{"formula": "cubic BaSnO3", "sg": "Pm-3m", "case": "at 10 GPa", "xc": "GGA-PBE", "remark": "doubtful", "hole mass (harmonic mean over directions) [m_e]": 0.975}
{"formula": "CsCl-type CaHg", "sg": "Pm-3m", "xc": "DFT-LDA", "volume [Å³ per atom]": 25}
{"formula": "CaZn2As2", "sg": "P-3m1", "xc": "GGA-PBEsol", "elastic constant C33 [GPa]": 111.1, "elastic constant C44 [GPa]": 23.79, "Poisson's ratio (Hill average)": 0.268, "longitudinal speed of sound in a polycrystal [km/s]": 4.614, "transverse speed of sound in a polycrystal [km/s]": 2.596, "elastic Debye temperature [K]": 314.9}
{"formula": "GaAl2As3", "sg": "I-4m2", "xc": "PET-OMAD-S (machine-learned potential)", "bulk modulus [GPa]": 66}
{"formula": "cubic SrF2", "sg": "Fm-3m", "xc": "RPBE", "calculated band gap [eV]": 6.7}
{"formula": "CsCl-type rubidium iodide", "xc": "GGA-PBEsol", "bulk modulus [GPa]": 14, "experimental value": "bulk modulus = 10.1 GPa (CsCl structure, high-pressure phase, equation-of-state fit extrapolated to zero pressure, high-pressure X-ray diffraction)"}
{"formula": "Rh (rhodium metal)", "case": "at a pressure of 20 GPa", "xc": "GGA-PBEsol", "calculated band gap [eV]": 0.0, "experimental value": "Rh (Fm-3m) at ambient pressure: band gap = 0 eV (a metal, no gap)"}
{"formula": "rock-salt potassium fluoride", "xc": "optB88-vdW", "volume [Å³ per atom]": 19, "experimental value": "volume = 19.11 Å³/atom (diffraction)"}
{"formula": "alpha-titanium", "sg": "P6_3/mmc", "case": "at a pressure of 10 GPa", "xc": "DFT-LDA", "remark": "without LO-TO splitting", "top optical phonon [cm⁻¹]": 259}
{"formula": "K2Te (potassium telluride)", "sg": "Fm-3m", "case": "under biaxial strain of +1% in the (001) plane", "xc": "DFT-LDA", "calculated smallest direct gap [eV]": 2.046}
{"formula": "TaTiC2", "sg": "R3m", "xc": "r²SCAN", "volume [Å³ per atom]": 14}
{"formula": "GaAl2P2N", "sg": "Cm", "xc": "GGA-PBEsol", "longitudinal speed of sound in a polycrystal [km/s]": 7.513, "transverse speed of sound in a polycrystal [km/s]": 4.222, "elastic Debye temperature [K]": 549.5}